We ran PET-OMAD-S (machine-learned potential) on BGa4InN6 [Cm, no. 8] (remark: without LO-TO splitting) and found that its maximum zone-center phonon frequency (no LO-TO splitting) is 940 cm^-1. When WMoO6 [P21/m] is calculated with SevenNet-0 (machine-learned potential) (remark: without LO-TO splitting), the maximum zone-center phonon frequency (no LO-TO splitting) is 969 cm^-1. Measurements on In2O3 (R-3c) find a highest zone-centre phonon of 590 cm⁻¹ (the highest Raman-active mode, of Eg symmetry, at room temperature, by Raman scattering, on a powder). When rhombohedral In2O3 is calculated with DFT-PBE (remark: without LO-TO splitting), the maximum zone-center phonon frequency (no LO-TO splitting) is 566 cm^-1. When As4LaMg4Na [P2/m, no. 10] is calculated with DFT-PBEsol (remark: without LO-TO splitting), the maximum zone-center phonon frequency (no LO-TO splitting) is 298 cm^-1. When CoSiV [F-43m, no. 216] is calculated with DFT-PBE (remark: without LO-TO splitting), the maximum zone-center phonon frequency (no LO-TO splitting) is 355 cm^-1. Experiment gives MoSSe (Janus 2H-type monolayer, P3m1) a highest zone-centre phonon of 444 cm⁻¹ (monolayer, 10 K, Raman). We ran PBE+D3(BJ) on MoSSe [P-6m2, no. 187] (-1% uniaxial strain along [0001]) (remark: without LO-TO splitting) and found that its maximum zone-center phonon frequency (no LO-TO splitting) is 456 cm^-1. We ran DFT-PBEsol on Heusler Fe2SnTi [Fm-3m, no. 225] (-1.6% biaxial strain in the (001) plane) (remark: without LO-TO splitting) and found that its maximum zone-center phonon frequency (no LO-TO splitting) is 287 cm^-1. We ran SevenNet-0 (machine-learned potential) on ordered Ta0.5Nb0.5N [P3m1, no. 156] (remark: without LO-TO splitting) and found that its maximum zone-center phonon frequency (no LO-TO splitting) is 641 cm^-1. We ran DFT (LDA) on AlN4P3 [Pmm2, no. 25] (remark: without LO-TO splitting) and found that its maximum zone-center phonon frequency (no LO-TO splitting) is 950 cm^-1. When an ultrathin sheet of Bi2SeTe2 is calculated with WC (remark: without LO-TO splitting), the maximum zone-center phonon frequency (no LO-TO splitting) is 165 cm^-1. When In3Te4 [Fd-3m, no. 227] is calculated with PET-MAD-S 1.6 (machine-learned potential) (remark: without LO-TO splitting), the maximum zone-center phonon frequency (no LO-TO splitting) is 149 cm^-1. We ran PBE+D3(BJ) on ordered GaTe0.75S0.25 [P3m1, no. 156] (-2% biaxial strain in the (0001) plane) (remark: without LO-TO splitting) and found that its maximum zone-center phonon frequency (no LO-TO splitting) is 295 cm^-1. We ran MACE-MPA-0 (machine-learned potential) on Co2RuSi [Fm-3m] (remark: without LO-TO splitting) and found that its maximum zone-center phonon frequency (no LO-TO splitting) is 220 cm^-1. When TlNa2 [P6/mmm] is calculated with PW91 (remark: without LO-TO splitting), the maximum zone-center phonon frequency (no LO-TO splitting) is 181 cm^-1. We ran MACE-MPA-0 (machine-learned potential) on In8O8STe3 [P4/mmm, no. 123] (remark: without LO-TO splitting) and found that its maximum zone-center phonon frequency (no LO-TO splitting) is 543 cm^-1. We ran SevenNet-0 (machine-learned potential) on LiNRu [P6_3mc, no. 186] (remark: without LO-TO splitting) and found that its maximum zone-center phonon frequency (no LO-TO splitting) is 400 cm^-1. Measurements on SSeW (P3m1) find a highest zone-centre phonon of 422 cm⁻¹ (film, 1 layer, 10 K, Raman). When 2H-SSeW [P6_3mc, no. 186] (+2% biaxial strain in the (0001) plane) is calculated with rev-vdW-DF2 (remark: without LO-TO splitting), the maximum zone-center phonon frequency (no LO-TO splitting) is 401 cm^-1. We ran DFT-PBEsol on an ultrathin sheet of MoS2 (-1.2% biaxial strain in its plane) (remark: without LO-TO splitting) and found that its maximum zone-center phonon frequency (no LO-TO splitting) is 477 cm^-1. When HgSTeZn [R3m, no. 160] (at 8 GPa) is calculated with DFT-PBE (remark: without LO-TO splitting), the maximum zone-center phonon frequency (no LO-TO splitting) is 330 cm^-1. When HgPb3Se4 [R-3m, no. 166] is calculated with PET-MAD-S 1.6 (machine-learned potential) (remark: without LO-TO splitting), the maximum zone-center phonon frequency (no LO-TO splitting) is 151 cm^-1. We ran MACE-MPA-0 (machine-learned potential) on Ag5La [P6/mmm, no. 191] (remark: without LO-TO splitting) and found that its maximum zone-center phonon frequency (no LO-TO splitting) is 179 cm^-1. When CuAlTe2 [P3m1] (-3% biaxial strain in the (0001) plane, other dimensions held) is calculated with PET-OMAD-S (machine-learned potential) (remark: without LO-TO splitting), the maximum zone-center phonon frequency (no LO-TO splitting) is 386 cm^-1. We ran MACE-MPA-0 (machine-learned potential) on HfSi2W [Pmc2_1, no. 26] (remark: doubtful: it relaxed to a cell whose proportions differ from the given one's by over 8%; without LO-TO splitting) and found that its maximum zone-center phonon frequency (no LO-TO splitting) is 389 cm^-1. Measurements on unstrained Cu2O (cuprite, Pn-3m) find a highest zone-centre phonon of 605 cm⁻¹ (single crystal, infrared reflectance with Kramers-Kronig transformation). We ran DFT-PBEsol on Cu2O [Pn-3m, no. 224] (+1.6% biaxial strain in the (001) plane) (remark: without LO-TO splitting) and found that its maximum zone-center phonon frequency (no LO-TO splitting) is 661 cm^-1.